formula & space group & system & method & remark & result & experimental value \\
\hline
ZrMg2O4 & C2/m, #12 & - & r2SCAN & - & theoretical band gap 4.48 eV & - \\
Bi2Se3 & C2/m, #12 & - & HSE06 & - & theoretical least direct gap 0.89 eV & Bi2Se3 (trigonal layered, R-3m): band gap = 0.2 eV (optical measurement) \\
Ir2S3(100) surface & Pbcn, #60 & - & r2SCAN+rVV10 & - & surface energy 1.33 J/m² & - \\
CrNaSe2 & R-3m, #166 & - & HSE06 & - & theoretical band gap 1.43 eV & - \\
InCs2Br5 & I4mm, #107 & - & HSE06 & - & theoretical band gap 3.64 eV & - \\
PbVO3 & P4mm & - & HSE06 & without scattering by spins & lattice thermal conductivity along a at 300 K by the Boltzmann equation in HSE06 12.97 W/(m K); lattice thermal conductivity along b at 300 K by the Boltzmann equation in HSE06 12.97 W/(m K); lattice thermal conductivity along c at 300 K by the Boltzmann equation in HSE06 6.82 W/(m K); mean lattice thermal conductivity with one isotope of each element at 300 K by the Boltzmann equation in HSE06 10.95 W/(m K); lattice thermal conductivity in its best direction at 300 K by the Boltzmann equation in HSE06 12.97 W/(m K) & - \\
Bi2Si3O9 & P6_3/m, #176 & - & r2SCAN & - & lattice thermal conductivity along a at 300 K by the Boltzmann equation in r2SCAN 2.79 W/(m K); lattice thermal conductivity along b at 300 K by the Boltzmann equation in r2SCAN 2.79 W/(m K); lattice thermal conductivity along c at 300 K by the Boltzmann equation in r2SCAN 2.49 W/(m K); free path beyond which half of the heat is carried at 300 K by the Boltzmann equation in r2SCAN 51.6 nm; mean lattice thermal conductivity with one isotope of each element at 300 K by the Boltzmann equation in r2SCAN 2.70 W/(m K); share of the heat-carrying phonons' scattering that is by four-phonon collisions at 300 K by the Boltzmann equation in r2SCAN 13.0 % & - \\
Ti3ON & C2/m, #12 & spin-orbit: if heavy & linear response in r2SCAN & - & electron-phonon coupling λ 0.63 & - \\
ordered Cu2Cd0.5Zn0.5SnS4 & P-42m, #111 & - & AMSET without the carriers' screening of phonons (r2SCAN's bands fitted to HSE06's, with spin-orbit coupling) & - & mobility of holes at 600 K by AMSET 22 cm²/(V s); peak power factor with holes at 600 K by AMSET 27.4 μW/(cm K²); Seebeck coefficient with 10¹⁹ holes per cm³ at 600 K by AMSET 484 μV/K; peak figure of merit with holes at 600 K for an assumed lattice 1.01; mobility of holes at 600 K by AMSET along the second-best axis 23 cm²/(V s); rate at which polar phonons scatter holes in the pure crystal at 600 K 83.9 per ps & - \\
CrAl2Li2SbO8 & Cm, #8 & - & r2SCAN+U, with HSE06's ε∞ & - & highest vibration at Γ, with the longitudinal shift 843 cm⁻¹ & - \\
Cr3Mg2DyS8 & R-3m, #166 & - & HSE06 & - & highest vibration at Γ, without the longitudinal shift, in HSE06 377 cm⁻¹; strength of the strongest infrared line in HSE06 1334 km/mol per formula unit; strength per volume of all the infrared lines in HSE06 18.83 km/mol per Å³; share of the strongest infrared line in the strength of all, in HSE06 25 % & - \\
Hg2AcO(001) surface & P4/nmm, #129 & - & r2SCAN & - & surface energy 0.42 J/m² & - \\
wolframite-type TaScO4 & P2/c, #13 & - & HSE06 & - & theoretical band gap 5.86 eV & - \\
Ni3Cu13 & C2/m & - & r2SCAN & - & ratio of the second-greatest to the greatest of the three principal plasma energies 0.95; share of sunlight that a flat surface absorbs 28 %; transmittance of daylight through a film 200 nm thick 0.00 %; plasmonic quality −ε1/ε2 at 555 nm 0.79; reflectance at 555 nm 67 %; contrast of the reflectance between polarisations at 555 nm 1 points & - \\
SrPtZn4 & P-6m2 & - & G₀W₀@r2SCAN & - & lifetime of electrons at 2 eV by G0W0 5.92 fs; inelastic mean free path of electrons at 2 eV by G0W0 4.8 nm; inelastic mean free path of electrons at 5 eV by G0W0 1.3 nm; lifetime of holes at 2 eV by G0W0 7.2 fs; inelastic mean free path of holes at 2 eV by G0W0 3.1 nm & - \\
BiAsS3 & Pnma, #62 & - & r2SCAN & - & formation energy -0.25 eV per atom & - \\
VNb8 & I4/mmm, #139 & - & r2SCAN & - & density 8.30 g/cm³; energy above competing phases 22 meV/atom; states at Fermi level 1.33 per eV per atom & - \\
BeSnP2 & I-42d & temperature: 300, bands: hse06, carriers: holes, doping: 19 & perturbation theory (r2SCAN) & - & electronic permittivity, as AMSET was given it 9.8 & - \\
Nb2Ti2SrO6(110) surface & P4/mmm, #123 & - & r2SCAN & - & work function 3.24 eV & - \\
In3Sc7 & Immm, #71 & - & r2SCAN & the magnetic order is undecided & magnetic moment 0.38 μB per atom & - \\
MnNiCuO4 & P4_122, #91 & - & r2SCAN+U & - & strongest infrared line 516 cm⁻¹; strength of the strongest infrared line 1226 km/mol per formula unit; strength per volume of all the infrared lines 77.58 km/mol per Å³; share of the strongest infrared line in the strength of all 22 %; highest vibration at Γ, without the longitudinal shift 681 cm⁻¹ & - \\
Ga2BeO4 & R-3, #148 & - & r2SCAN & - & bulk modulus 160 GPa & - \\
In3VO6 & R-3 & - & HSE06 & - & theoretical band gap 1.73 eV & - \\
BaCu(SeO3)2 & C2/c & temperature: 300, mass of: Ba, mass: 87.6 & Boltzmann equation in r2SCAN+U, with Ba's mass set to 87.6 & without scattering by spins & mean lattice thermal conductivity at 300 K by the Boltzmann equation in r2SCAN+U, with one element's mass changed 1.58 W/(m K); lattice thermal conductivity in its best direction at 300 K by the Boltzmann equation in r2SCAN+U, with one element's mass changed 1.98 W/(m K); lattice thermal conductivity in its worst direction at 300 K by the Boltzmann equation in r2SCAN+U, with one element's mass changed 0.88 W/(m K); ratio of the best direction's lattice thermal conductivity to the worst's at 300 K by the Boltzmann equation in r2SCAN+U, with one element's mass changed 2.25; mean lattice thermal conductivity with one isotope of each element at 300 K by the Boltzmann equation in r2SCAN+U, with one element's mass changed 1.59 W/(m K); lattice thermal conductivity along a at 300 K by the Boltzmann equation in r2SCAN+U, with one element's mass changed 1.16 W/(m K) & - \\